Computed values

In the lab, Mg0.25Zn0.75O (alloy, wurtzite, P63mc) shows a band gap of 3.8 eV (film, 300 K, optical absorption). We ran PBEsol on ordered Mg₀.₂₅Zn₀.₇₅O (No. 160) (+3% uniaxial deformation along [1-100]) and found that its computed band gap is 0.92 eV.

We ran GW (G0W0 from PBE) on WMoS3Se (P3m1) (-3% uniaxial strain along [0001]) and found that its computed band gap is 0.97 eV.

When ZrC₂ (No. 141) is calculated with LDA, the ΔHf is 1.69 eV per atom.

When Bi₈Zn₇RuMn₈ (No. 225) is calculated with PBE, the largest atomic spin magnetic moment is 3.310 Bohr magnetons.

We ran PW91 on NbRuCa₂O₆ (No. 123) (keeping the Sr₂RuNbO₆ lattice) and found that its net magnetic moment μ is 0.11 μB per atom.

We ran PBE on AlGa₂SbAs₂ (No. 156) and found that its lattice constant a is 4.183 Å, its c lattice constant is 10.25 Å, its density is 4.685 g/cm3, its mean nearest-neighbour (NN) spacing is 2.517 Å, its shortest Sb–X distance (X in the first shell) is 2.620 Å and its maximum first-shell Sb–neighbour separation r_max is 2.683 Å.

We ran optB88-vdW on WS₃ (No. 221) ((111) biaxial strain, ε = +2.4%) (remark: doubtful) and found that its E_strain is 9.448 meV atom⁻¹.

We ran PBEsol on GaTlPAs (No. 46) and found that its average volume per atom is 24.8 A^3/atom.

When In4GaAl2P7 (R3m) is calculated with PBEsol, the lattice constant a is 4.028 Å, the c lattice constant is 69.19 Å, the density is 4.098 g/cm3, the mean nearest-neighbour (NN) spacing is 2.424 Å, the shortest Al–X distance (X in the first shell) is 2.355 Å and the maximum first-shell Al–neighbour separation r_max is 2.429 Å.

When Mn2STe (P-6m2) is calculated with PBE+D2, the net magnetic moment μ is 0.00 μB per atom.

When InGa2N3 (P63mc) (+1% uniaxial strain along [11-20]) is calculated with PBEsol, the E_strain is 0.724 meV atom⁻¹ and the uniaxial stress σ (positive in tension) is 2.188 GPa.

When antiperovskite SnCo₃C ((001) biaxial strain, ε = +2.4%) is calculated with WC, the net magnetic moment μ is 0.33 μB per atom.

When ordered In₀.₅Ga₀.₅N (No. 156) is calculated with PBE (remark: doubtful: the gap is so narrow that the bands may be inverted), the electron effective mass m* is 0.04 m₀.

We ran HSE06@PBE on BaSrZr2O6 (Cmmm) and found that its computed minimum direct band gap is 5.269 eV.

When Co₅Fe₃ (No. 25) is calculated with PBEsol (remark: doubtful), the lattice constant a is 2.438 Å, the b lattice parameter is 7.847 Å, the c lattice constant is 4.225 Å, the density is 9.498 g/cm3, the mean nearest-neighbour (NN) spacing is 2.404 Å and the shortest Co–X distance (X in the first shell) is 2.393 Å.

When ordered Sn₀.₂₅Ge₀.₂₅Si₀.₅O₂ (No. 6) is calculated with PBEsol, the computed minimum direct band gap is 1.960 eV.

We ran LDA on AgO (No. 131) ((001) biaxial strain, ε = -0.75%) (remark: without LO-TO splitting) and found that its ω_max(Γ) is 516 cm⁻¹.

We ran PBE on a 2D sheet of GaS (+3.6% equibiaxial in-plane strain) and found that its conduction band minimum below the vacuum level is 4.68 eV.

When LiCaHSnO₄ (No. 4) is calculated with MACE-MPA-0+D3(BJ) (machine-learned potential) (remark: without LO-TO splitting), the ω_max(Γ) is 2201 cm⁻¹.

In the lab, Sb2Se3 (Pnma) shows a band gap of 1.2 eV (orthorhombic, 0 K, approximate). When Sb2Se3 (Pnma) is calculated with LAK, the computed band gap is 1.15 eV.

We ran rev-vdW-DF2 on Ge₃Ta₅C₅Sn₃ (No. 156) and found that its DOS near EF (about ±0.4 eV) is 0.546 states/eV per atom.

We ran MS2 on NaGe (No. 227) and found that its mean carrier speed at the Fermi energy is 6.368 10⁵ m/s.

When ordered Hg₀.₅Zn₀.₅Se (No. 156) is calculated with Stillinger-Weber (force field), the second-order elastic constant C44 is 17.41 GPa, the Poisson's ratio from the Hill-averaged bulk and shear moduli is 0.331, the polycrystalline P-wave velocity is 3.573 km s⁻¹, the aggregate shear-wave velocity VS is 1.797 km s⁻¹ and the θD from elastic constants is 204.4 K.

We ran LDA (VWN) on TiTaSe₄ (No. 187) and found that its DOS near EF (about ±0.2 eV) is 0.662 states/eV per atom.